fcc palladium, +1.5% isotropic strain within the (001) plane by GFN1-xTB (tight binding) → volume 16 Å³ per atom; vs expt.: unstrained Pd (Fm-3m): volume 14.75 Å³/atom (diffraction)
CsCl-type YMg, under uniaxial strain of +1.6% in the [110] direction by DFT-r2SCAN → volume 28 Å³ per atom; vs expt.: unstrained YMg (Pm-3m): volume 27.37 Å³/atom (diffraction)
tetragonal Ir2TaTi [P4/mmm] by DFT (LDA) → density of states within about 0.2 eV of the Fermi level 0.670 states/eV per atom, mean Fermi velocity 4.133 10⁵ m/s
TiB [Pnma] by DFT-PBE → density of states within about 0.2 eV of the Fermi level 0.496 states/eV per atom